{"formula": "BaO6Cl2", "sg": "Fdd2", "xc": "LDA", "calculated widest gap in the density of states around E_F [eV]": 5.349, "calculated HOMO-LUMO energy gap ΔE_HL [eV]": 5.349}
{"formula": "NbVO5", "sg": "Pnma", "case": "Al substituting for V, 1 in 4", "xc": "r2SCAN", "remark": "doubtful", "calculated widest gap in the density of states around E_F [eV]": 2.090}
{"formula": "B20 ruthenium monosilicide", "case": "Li_Si center, substitution level 1/16", "experiment": "undoped RuSi (P213): band gap 0.26 eV (electrical transport)", "xc": "HSE06", "calculated widest gap in the density of states around E_F [eV]": 0.474, "calculated HOMO-LUMO energy gap ΔE_HL [eV]": 0.000}
{"formula": "In2Ge2O7", "sg": "Fd-3m", "experiment": "In2Ge2O7 (C2/m): band gap 4.43 eV", "xc": "HISS", "calculated widest gap in the density of states around E_F [eV]": 4.434, "calculated HOMO-LUMO energy gap ΔE_HL [eV]": 4.434}
{"formula": "Na2HOBr", "sg": "P21/m", "xc": "evGW0@r2SCAN", "calculated widest gap in the density of states around E_F [eV]": 6.700, "calculated HOMO-LUMO energy gap ΔE_HL [eV]": 6.700}
{"formula": "SO3", "sg": "P21/c", "xc": "LDA", "calculated widest gap in the density of states around E_F [eV]": 5.450, "calculated HOMO-LUMO energy gap ΔE_HL [eV]": 5.450}
{"formula": "SrSnSeTe", "sg": "Pmm2", "xc": "HISS", "calculated widest gap in the density of states around E_F [eV]": 0.913, "calculated HOMO-LUMO energy gap ΔE_HL [eV]": 0.913}
{"formula": "YSc4InN6", "sg": "P3m1", "xc": "HSE06", "calculated widest gap in the density of states around E_F [eV]": 1.397, "calculated HOMO-LUMO energy gap ΔE_HL [eV]": 1.397}
{"formula": "HgGaAlS3Se", "sg": "P1", "case": "In_Hg center, substitution level 1/5", "xc": "HSE06", "calculated widest gap in the density of states around E_F [eV]": 2.293, "calculated HOMO-LUMO energy gap ΔE_HL [eV]": 0.000}
{"formula": "Ca2HfThBr12", "sg": "Pmm2", "case": "neutral Va_Br center (site 1 of 8), supercell of 32 atoms", "xc": "rVV10", "calculated widest gap in the density of states around E_F [eV]": 1.504, "calculated HOMO-LUMO energy gap ΔE_HL [eV]": 0.000}
{"formula": "Ge7Si7C2", "sg": "Cm", "xc": "HSE06", "calculated widest gap in the density of states around E_F [eV]": 0.232, "calculated HOMO-LUMO energy gap ΔE_HL [eV]": 0.232}
{"formula": "ordered Mg0.25Cd0.25Zn0.5Se", "sg": "P3m1", "xc": "HSE06", "calculated widest gap in the density of states around E_F [eV]": 2.120, "calculated HOMO-LUMO energy gap ΔE_HL [eV]": 2.120}